GGA-PBEsol predicts that Ti4Ni4GeSi3 (Pm) has a density of states within about 0.4 eV of the Fermi level of 0.530 states/eV per atom.

PET-OMat-S (machine-learned potential) predicts that cubic LiIrIn2 intermetallic (Fm-3m, No. 225) has a bulk modulus of 99 GPa.

GGA-PBEsol gives tetragonal KLiH2S2 (P-4m2, No. 115) (at 12 GPa) a lowest optical phonon at the zone centre (negative if imaginary) of -446.1 cm⁻¹.

GGA-PBEsol predicts that tetragonal BaHgAsF (P4/nmm, No. 129) has a volume of 22.8 Å³ per atom.

When HfO2 (P21/c) is measured, a = 5.117, b = 5.175, c = 5.291 Å (on the paper's own axes). When unstrained HfO2 (monoclinic, baddeleyite type, P21/c) is measured, the density is 10.108 g/cm³ (298 K, X-ray density). GGA-PBEsol gives monoclinic HfO2 (+0.75% biaxial strain in the (001) plane) a lattice constant a of 5.116 Å, a lattice constant b of 5.195 Å, a lattice constant c of 5.214 Å, a density of 10.24 g/cm³, a mean distance to the nearest neighbour of 2.077 Å and a shortest distance from Hf to its first shell of neighbours of 2.046 Å.

Experimentally, unstrained CuBr (F-43m) has a band gap of 2.94 eV (298 K). GGA-PBE predicts that zincblende CuBr (+1% biaxial strain in the (111) plane) has a calculated band gap of 0.39 eV.

GGA-PBE predicts that rhombohedral tantalum tungsten silicide TaWSi2 (R-3m, No. 166) has a density of states within about 0.2 eV of the Fermi level of 0.752 states/eV per atom and a mean Fermi velocity of 4.541 10⁵ m/s.

LAK gives monoclinic cobalt platinum palladium silicide CoPt2PdSi4 (Pm, No. 6) a calculated band gap of 0.00 eV.

GGA-PBE gives AlGa5P6 (Cm) a calculated smallest direct gap of 1.643 eV.

WC gives cubic ZrO2 (Fm-3m) a hole mass (harmonic mean over directions) of 0.708 m_e.

GGA-PBE predicts that tetragonal barium strontium zirconium oxide BaSrZr2O6 (P4/mmm, No. 123) (-0.8% uniaxial strain along [100]) (remark: doubtful) has a hole mass (harmonic mean over directions) of 1.192 m_e.

vdW-DF-C09 predicts that tetragonal bismuth ruthenium aluminum oxide Bi2RuAlO6 (P4/mmm, No. 123) (at 8 GPa) has a density of states within about 0.2 eV of the Fermi level of 0.436 states/eV per atom, a spin polarisation near the Fermi level of -0.86 % and a largest spin moment on one atom of 0.315 μB.